Calculations on InGa2Te2Se (space group Cm) with r2SCAN+D3(BJ) yield a volume of 30.7 Å³/atom.
Calculations on Zr2CrAu (space group Fm-3m) with BLYP+SOC yield a N(E) within ~0.2 eV of E$_{F}$ of 0.991 states/eV per atom.
With optPBE-vdW, we obtain for SiGeSe4O12 (space group P-1) (remark: doubtful) an average electron effective mass of 1.36 m₀.
Calculations on zinc-blende ZnS (space group F-43m) (-2% uniaxial strain along [001]) with r2SCAN yield a volume of 19.4 Å³/atom. In experiments on unstrained ZnS (F-43m), the volume is 19.78 Å³/atom (diffraction).
Calculations on Nb$_{2}$CuCS$_{2}$ (space group P3m1) (under biaxial strain of -1.5% in the (11$\bar{2}$0) plane) with r2SCAN yield a softest optical mode frequency at q = 0 (negative if unstable) of 96.91 cm⁻¹.
Calculations on TlHgInCl$_{6}$ (space group P312) with optB88-vdW (remark: doubtful: it relaxed to a cell whose proportions differ from the given one's by over 8%) yield a volume of 30.0 Å³/atom.
With optB86b-vdW, we obtain for TaPd$_{5}$ (space group C2/m) a N(E) within ~0.2 eV of E$_{F}$ of 0.502 states/eV per atom.
With PET-OMat-S+D3(BJ) (machine-learned potential), we obtain for ordered BiPTe$_{2}$I$_{0.5}$Br$_{1.5}$ (space group Cm) an E$_{form}$ of -0.35 eV/atom.
With r2SCAN, we obtain for Cu2BeSiS3Se (space group Cm) an avg. NN distance at the Be site (4 neighbors) of 2.182 angstrom.
With LDA, we obtain for LaPtSbO$_{6}$ (space group P312) (under biaxial strain of +0.8% in the (0001) plane) a calculated direct band gap of 2.505 eV.
Calculations on ScGa$_{2}$N$_{3}$ (space group Imm2) (same cell size and shape as ScIn$_{2}$N$_{3}$) with vdW-DF3-opt1 yield a calculated direct band gap of 1.423 eV.
With LDA, we obtain for In$_{4}$Sn$_{4}$BiSb$_{3}$ (space group P$\bar{4}$3m) an E$_{form}$ of 0.15 eV/atom.
Calculations on Mg$_{2}$ScSn (space group P4/mmm) (under biaxial strain of +2.4% in the (001) plane) with WC (remark: without LO-TO splitting) yield a maximum zone-center phonon frequency (no LO-TO splitting) of 268 cm⁻¹.
With HSE06, we obtain for YAlSbAsO$_{8}$ (space group I$\bar{4}$m2) (same cell size and shape as YScSbAsO$_{8}$) a calculated direct band gap of 3.163 eV.
Calculations on CoCu2In2 (space group P3m1) (at 4 GPa) with BLYP yield a volume of 17.1 Å³/atom.
Calculations on SiO$_{2}$ (space group I4/m) with PBEsol yield a softest optical mode frequency at q = 0 (negative if unstable) of 229.3 cm⁻¹, a lattice thermal conductivity (κ$_{xx}$ + κ$_{yy}$ + κ$_{zz}$)/3 at 300 K of 51.16 W m-1 K-1, a lattice thermal conductivity perpendicular to the c axis at 300 K of 35.62 W m-1 K-1, a lattice thermal conductivity in the c direction at 300 K of 82.25 W m-1 K-1 and a directionally averaged lattice thermal conductivity at 300 K without isotope scattering of 51.68 W m-1 K-1. Measurements on SiO2 (amorphous, fused quartz) find a thermal conductivity of 1.38 W/(m K) (300 K). Measurements on SiO2 (hexagonal) find a thermal conductivity of 6.8 W/(m K) (in the basal plane, 298 K). Measurements on SiO2 (low quartz, P3121) find a thermal conductivity of 10.4 W/(m K) (single crystal, along c, 298 K).